{"compound": "C15 CaRh2", "system": "neutral Rh on the Ca site, 24-atom cell, Ca-rich", "method": "PBEsol", "remark": "doubtful: it includes the strain energy of another functional's geometry", "formation energy [eV]": 3.33}
{"compound": "fluorite-type LuH2", "method": "PBE", "lattice constant a [Å]": 5.017, "density [g/cm³]": 9.310, "mean distance to the nearest neighbour [Å]": 2.172, "shortest distance between two atoms [Å]": 2.172, "lab value": "a = 5.034 Å (fluorite, 298 K), density 9.22 g/cm³ (fluorite)"}
{"compound": "orthorhombic Cu2GeSe3", "method": "r2SCAN", "volume [Å³ per atom]": 21.6, "lab value": "Cu2GeSe3 (Cc): volume 21.48 Å³/atom (293 K, diffraction)"}
{"compound": "BiSb3S2Te4", "space_group": "Cm", "system": "S-site P (next to 3 Bi), 1 in 6", "method": "LDA", "remark": "doubtful: it includes the strain energy of another functional's geometry", "substitution energy [eV]": 1.55}
{"compound": "ordered Ga0.6Al0.4P0.8As0.2(11-20)", "space_group": "R3m", "system": "7.9 Å film", "method": "PBE", "electron affinity [eV]": 4.16}
{"compound": "alpha-quartz SiO2", "method": "PBEsol", "lattice constant a [Å]": 4.950, "lattice constant c [Å]": 5.442, "density [g/cm³]": 2.592, "mean distance to the nearest neighbour [Å]": 1.619, "shortest distance between two atoms [Å]": 1.619, "lab value": "a = 4.91, c = 5.41 Å (quartz, powder, natural mineral in iron ore, XRD Rietveld refinement), density 2.65 g/cm³ (β-quartz (low-temperature form, trigonal), 293 K)"}
{"compound": "α-Si3N4", "space_group": "P31c", "method": "PBE+D3", "remark": "doubtful: it includes the strain energy of another functional's geometry", "formation energy [eV per atom]": -1.17, "lab value": "formation enthalpy -828.9 kJ/mol, or -1.227 eV/atom (α)"}
{"compound": "WSeTe", "space_group": "P6_3mc", "system": "sheet, 2 layers", "method": "rVV10", "remark": "doubtful", "electron affinity [eV]": 3.43}
{"compound": "Hf2Zr2CN3", "space_group": "R-3m", "system": "N-site B (next to 3 Hf and 3 Zr), 1 in 12", "method": "WC", "remark": "doubtful: it includes the strain energy of another functional's geometry", "substitution energy [eV]": 2.88}
{"compound": "ordered Ga0.75Al0.25N", "space_group": "P3m1", "method": "PBEsol", "computed widest gap near the Fermi level [eV]": 2.318, "computed gap between filled and empty levels [eV]": 2.318, "lab value": "Ga0.75Al0.25N (alloy): optical gap 4.2 eV (film, nanostructure, 10 K, approximate absorption edge, waveguide layer in GaN quantum dot heterostructure, photoluminescence excitation)"}
{"compound": "AlBN2", "space_group": "P3m1", "method": "LDA", "volume [Å³ per atom]": 8.0}
{"compound": "CoFe", "space_group": "Amm2", "method": "PBE", "magnetic moment [μB per atom]": 2.18, "lab value": "CoFe (ordered CsCl type, Pm-3m): saturation moment per atom 2.5 μB (298 K, atomically ordered, approximate value)"}